At the GGA-PBEsol level, Be1 Se1 Zr1 [P-3m1] shows a theoretical band gap of 0.00 eV.

According to GGA-PBEsol, Hf2 Ir3 Zr3 [P6_3/mcm] has a theoretical band gap of 0.00 eV.

At the HSEsol level, N1 O5 Ta2 Y1 [Pna2_1] shows a net magnetic moment of 0.00 μB per atom.

At the GW (G0W0 from r2SCAN) level, MgAl2S4 [Fd-3m] (start: r²SCAN) shows a theoretical band gap of 4.24 eV. Experimentally, MgAl2S4 (Pnma) has a band gap of 4.14 eV (single crystal, 300 K, optical energy gap).

According to r²SCAN, Ge1 O4 Ru1 [Cmmm] has a shear modulus of 132 GPa and a Young's modulus of 339 GPa.

According to r2SCAN+rVV10, Hf1 Pt1 S4 [R-3m] has a shear modulus of 25 GPa and a Young's modulus of 62 GPa.

At the r2SCANh level, S3 Sb1 Sc1 [Pnma] shows a volume of 22.2 Å³ per atom.

At the r²SCAN level, ordered Zr0.75Ti0.25N [I4/mmm] (spin-orbit: if heavy) shows a logarithmic mean energy of the phonons that couple in r2SCAN, with any correction for spin-orbit coupling of 22.0 meV, a London penetration depth without defects of 36 nm, a coherence length without defects in r2SCAN, with any correction for spin-orbit coupling of 30 nm, a spread of the superconducting gap over the Fermi surface in r2SCAN, with any correction for spin-orbit coupling of 33 % and a product of λ and the phonons' mean square energy in r2SCAN, with any correction for spin-orbit coupling of 1137 meV².

According to HSE, Ag3 Cd3 Ga11 Te20 [P1] has a theoretical band gap of 0.73 eV.

According to optB86b-vdW, K1 Pt2 S3 [R-3m] has a density of 6.39 g/cm³ and an energy above competing phases of -33 meV/atom. Measurements on K1 Pt2 S3 (phase not stated) find a density of 6.44 g/cm³ (288 K).

According to r²SCAN, the Ca6 N14 Ta7(001) surface [P-1] has a surface energy of 1.35 J/m².

According to HSE, S2 Si1 [I4_122] has a formation energy of -0.72 eV per atom. Experimentally, S2 Si1 (Ibam) has a formation enthalpy of -250.6 kJ/mol (298 K).

According to PBEsol, from the optical spectrum, MgCuSn [F-43m] (wavelength: 800, thickness: 10) has a plasma energy of the free electrons of 7.04 eV.

At the r²SCAN level, ordered Hf0.5Ti0.5N [P6_3/mmc] shows a bulk modulus of 266 GPa.

According to r2SCAN+rVV10, Be2 S4 Si1 [Pmn2_1] has a formation energy of -0.99 eV per atom.

At the r2SCAN+rVV10 level, Zn2SiO4 phase III shows a formation energy of -2.27 eV per atom. Experimentally, Zn2SiO4 (willemite, R-3) has a formation enthalpy of -1645 kJ/mol (298 K).

At the r²SCAN level, Cu5 Pt1 Zn3 [Imm2] shows a volume of 12.6 Å³ per atom.

According to r2SCAN+D4, the Ge1 Te1(001) surface [Pnma] has a surface energy of 0.30 J/m².

At the r2SCAN+rVV10 level, the ordered BiSb0.5As0.5(311) surface [Fd-3m] shows a surface energy of 0.41 J/m².

At the r2SCAN+U level, Ge1 O6 W2 [P2_1/c] shows a bulk modulus of 247 GPa.

According to r2SCAN+rVV10, Sc2Mg2O [Fd-3m] has a net magnetic moment of 0.00 μB per atom.

At the Boltzmann equation in r2SCAN+U level, La2 O5 V1 [Pnma] (temperature: 300) (remark: without scattering by spins) shows a mean lattice thermal conductivity in r2SCAN+U at 300 K of 2.75 W/(m K), a lattice thermal conductivity in its worst direction at 300 K by the Boltzmann equation in r2SCAN+U of 2.21 W/(m K) and a ratio of the best direction's lattice thermal conductivity to the worst's at 300 K by the Boltzmann equation in r2SCAN+U of 1.56.

At the r²SCAN level, Ba1 Mg1 O6 Pt2 [C2/m] shows a volume of 15.1 Å³ per atom.

At the r²SCAN level, the (101) surface of Ga4SiSe4 [I-4] shows a surface energy of 0.58 J/m².